Calculations on orthorhombic K4Nb2S11 (potassium niobium sulfide) in Pca2_1, no. 29 with AM05 yield a volume of 27.0 Å³/atom. Measurements on it find a volume of 25.87 Å³/atom (293 K, diffraction).